First-principles data

columbite-type tin dioxide (+2% (010) biaxial strain) was studied in PET-MAD-S 1.6 (machine-learned potential), where its strain energy equals 9.239 meV atom⁻¹ and its average of the two in-plane principal stresses (tension taken as positive) equals 6.276 GPa.

SnGe [P63/mmc] was studied in vdW-DF-C09 (remark: without LO-TO splitting), where its highest optical phonon frequency at Γ equals 137 1/cm.

Cd2SSe [P3m1] (+3% uniaxial strain along [0001]) was studied in PBE, where its average strain perpendicular to the loading direction equals -0.878 %.

In2AlN3 [R3] was studied in PBE (remark: without LO-TO splitting), where its highest optical phonon frequency at Γ equals 655 1/cm.

Within LDA, ordered InP0.25As0.75 [R3m] is found to have a cell volume per atom of 27.2 Å³ per atom.

W2MoSi6 [C222] (-0.5% (001) biaxial strain) was studied in PBE, where its strain energy equals 0.892 meV atom⁻¹ and its average of the two in-plane principal stresses (tension taken as positive) equals -2.134 GPa.

Within PBE, SrCa2MgGe2 [Pmn21] (remark: doubtful: the gap is so narrow that the bands may be crossed or inverted) is found to have a calculated E_gap of 0.04 eV.

Within PBEsol, Sr3VMnO8 [R3m] (+3% biaxial strain in the (0001) plane, other dimensions held) is found to have a net magnetic moment μ of 0.15 μB/atom.

Within PBEsol, Ni2BiSb [P-6m2] is found to have a cell volume per atom of 17.9 Å³ per atom.

Within PBEsol, SnSi5 [P3m1] is found to have a formation energy of 0.10 eV per atom.

Al2ScN3 [P3m1] was studied in vdW-DF2, where its hole effective mass (harmonic mean over directions) equals 2.001 m_e.

Within r2SCAN, fcc cobalt is found to have a D(E) averaged from about 0.2 eV below to about 0.2 eV above EF of 0.662 states/eV per atom, an average electron speed at the Fermi level of 5.407 10⁵ m/s, a spin polarisation near the Fermi level of -60.77 % and a maximum local spin moment of 1.967 Bohr magnetons. In the lab, Co (cubic close-packed (fcc), nanocrystalline, Fm-3m) shows an ordered moment of 1.8 μB (film, 21.6 nm, for Co, 300 K, SQUID magnetometry).

A 2D slab of germanium was studied in PET-OMAD-S (machine-learned potential), where its lowest Γ-point phonon frequency excluding acoustic modes (imaginary reported as negative) equals -104.2 1/cm.

Within MACE-MPA-0 (machine-learned potential), ordered TlCl0.5I0.5 [Amm2] (-4.5% [100] uniaxial strain) (remark: without LO-TO splitting) is found to have a highest optical phonon frequency at Γ of 117 1/cm.

Within PET-OMAD-S (machine-learned potential), ZrTaMoSi6 [P2] is found to have a cell volume per atom of 14.5 Å³ per atom.

Cu2InGaSe4 [I-4] was studied in PBE, where its unit-cell parameter a equals 5.775 Å, its c-axis length equals 11.56 Å, its mass per unit volume equals 5.403 g/cc, its mean nearest-neighbour (NN) spacing equals 2.471 Å, its minimum distance from Se to its nearest neighbors equals 2.438 Å and its distance from selenium to the furthest atom in its first coordination sphere equals 2.641 Å.